MnPt3Al2 (P4/mmm), Co substituting for Pt (next to 8 Al and 4 Pt), 1 in 12 by r2SCAN meta-GGA => lattice constant a 2.880 Å, lattice constant c 10.36 Å, mean distance from the doped site to its 12 nearest neighbours 2.683 Å, change in volume per atom -1.089 %
Sc2InAl3N6 (P-3m1, No. 164) by HSE06 hybrid DFT => calculated widest gap near the Fermi level 2.383 eV, calculated gap between filled and empty levels 2.383 eV
Sc3NiC4 (Immm, No. 71) by r2SCAN meta-GGA => lattice constant a 3.447 Å, lattice constant b 4.352 Å, lattice constant c 11.84 Å [measured: a = 3.411, b = 4.391, c = 11.923 Å (single crystal, single-crystal X-ray diffraction, on the paper's own axes)]
CoSi4 (P3_121, No. 152), substitutional Ir on the Co site, site fraction 1/6 by DFT (PBEsol) => substitution energy -0.27 eV